First-principles data

orthorhombic SrPbTi2O6 (Amm2, #38)
functional: G0W0 with spin-orbit coupling
computed band gap: 3.48 eV
lab value: Pb0.5Sr0.5TiO3 (alloy): optical gap = 3.55 eV (film)

tetragonal NaInSe2 (I-42d, #122)
functional: r2SCAN+rVV10
D_calc: 4.18 g/cc
signed distance to the hull of all other phases (positive above): 41 meV/atom
cohesive energy of the solid: 3.27 eV atom⁻¹

cubic V6MnGa (Pm-3, #200)
functional: DFT-r2SCAN
average volume per atom: 13.2 A^3/atom

orthorhombic rubidium tungstate (Pnma, #62)
functional: r2SCANh, of the electrons alone, at long wavelengths
birefringence: 0.019
optical refractive index: 1.576

monoclinic Mn5O8 (C2/m, #12)
functional: r2SCAN+rVV10
bulk elastic modulus: 167 GPa

monoclinic Cs4Rb2O(010) (P21/m, #11)
functional: DFT-r2SCAN
remark: perhaps lowered by a distortion
E_surf: 0.06 J/m²

hexagonal Zr5CdPb3 (P63/mcm, #193)
functional: DFT-r2SCAN
computed band gap: 0.00 eV

Ti8C2N3 (C2/m), (221) surface
functional: DFT-r2SCAN
E_surf: 1.93 J/m²

Ruddlesden-Popper Ba2ZrO4 (I4/mmm), temperature: 300
functional: DFT-HSE06
lattice thermal conductivity (LTC) along the highest-LTC direction, HSE06-BTE, 300 K: 3.52 W m⁻¹ K⁻¹
isotropic average of κ_l at 300 K in the absence of isotopic disorder (HSE06 Boltzmann transport calculation): 3.24 W m⁻¹ K⁻¹
τ_4ph⁻¹/τ_tot⁻¹ for heat-carrying phonons at T = 300 K (HSE06, Boltzmann equation): 21.1 %
mean free path above which phonons carry half of the heat at 300 K (Boltzmann transport, HSE06): 6.5 nm
HSE06 lattice thermal conductivity in the a direction at 300 K from the phonon BTE: 3.52 W m⁻¹ K⁻¹
κ_L along b at 300 K (BTE, HSE06): 3.52 W m⁻¹ K⁻¹

WC-type ZrSe
functional: DFT-PBEsol
modulus of rigidity: 79 GPa
Young's modulus E: 198 GPa

Ba4Ta2O9 (P63/m), (10-10) surface
functional: DFT-r2SCAN
E_surf: 0.86 J/m²

MgCdSe2 (P-4m2)
functional: r2SCAN+rVV10
average volume per atom: 27.1 A^3/atom

MoCoB (Pnma), (112) surface, no spin
functional: DFT-r2SCAN
E_surf: 3.31 J/m²

monoclinic sodium silicide (C2/c, #15)
functional: r2SCAN+rVV10
modulus of rigidity: 13 GPa
Young's modulus E: 32 GPa

Fe2Ga2Sb2O9 (Pbam)
functional: r2SCAN+U
E_f: -1.77 eV atom⁻¹

chalcopyrite MgSnP2
functional: DFT-r2SCAN
modulus of rigidity: 29 GPa
Young's modulus E: 76 GPa

tetragonal MgCdZn2Te4 (I-4, #82), temperature: 900, bands: hse06, carriers: holes, doping: 19
functional: phonons at Γ and the response to a field (r2SCAN)
static permittivity entered in the AMSET transport calculation: 9.7
effective polar optical phonon energy ħω_po: 24 meV

monoclinic AgZnInSe3 (Cc, #9)
functional: r2SCAN+rVV10
computed band gap: 0.59 eV

chalcopyrite-type zinc germanium phosphide, temperature: 300, bands: hse06, carriers: holes, doping: 19
functional: AMSET (r2SCAN's bands fitted to HSE06's, with spin-orbit coupling)
hole mobility at 300 K (AMSET): 433 cm²/Vs
hole mobility μ_h at 300 K along the second-highest-mobility axis (AMSET): 394 cm²/Vs
fraction of hole scattering due to polar phonons in the pure crystal at 300 K: 87 %
hole POP scattering rate at 300 K (undoped crystal): 8.4 per ps
μ_h (p = 10¹⁹ cm⁻³, 300 K, AMSET): 143 cm²/Vs
AMSET-predicted p-type electrical conductivity at a carrier density of 10¹⁹ cm⁻³ and T = 300 K: 230 S/cm
lab value: hole mobility = 20 cm²/(V s) (295 K)

tetragonal TaIr8 (I4/mmm, #139)
functional: DFT-r2SCAN
E_f: -0.28 eV atom⁻¹

rhombohedral Pd4ZnAl3 (R-3m, #166)
functional: DFT-r2SCAN
modulus of rigidity: 52 GPa
Young's modulus E: 142 GPa

Cu2ZnSiSe2S2 (C2)
functional: HSE06 with spin-orbit coupling where it matters, at 300 K
conduction-band DOS effective mass from HSE06: 0.20 m0

rhombohedral ScAlCO (R-3m, #166)
functional: DFT-HSE06
average volume per atom: 11.6 A^3/atom
lab value: volume = 11.55 Å³/atom (293 K, diffraction)

SrTa4O10 (P1)
functional: DFT-r2SCAN
average volume per atom: 12.6 A^3/atom

hexagonal Si3As2O9 (P63/m, #176)
functional: HSE06+D3
computed band gap: 6.53 eV

matlockite-type barium fluorochloride (P4/nmm, #129)
functional: DFT-HSE06
E_f: -3.46 eV atom⁻¹

tetragonal zirconium germanate (I41/a, #88)
functional: DFT-r2SCAN
D_calc: 6.00 g/cc
signed distance to the hull of all other phases (positive above): -12 meV/atom
cohesive energy of the solid: 6.26 eV atom⁻¹

monoclinic AgCd2InS4 (Cm, #8)
functional: r2SCAN+rVV10
magnetic moment: 0.00 Bohr magnetons per atom

orthorhombic NbNiAs2(210) (Pnma, #62), non-spin-polarized
functional: DFT-r2SCAN
E_surf: 1.30 J/m²

rhombohedral lead zirconate (R-3, #148)
functional: HSE06+D3
computed band gap: 3.84 eV

monoclinic Ca5Si2N6 (C2/c, #15)
functional: TASK
computed band gap: 3.70 eV

tetragonal Sc2CoAl8 (P4/mmm, #123)
functional: DFT-r2SCAN
computed band gap: 0.00 eV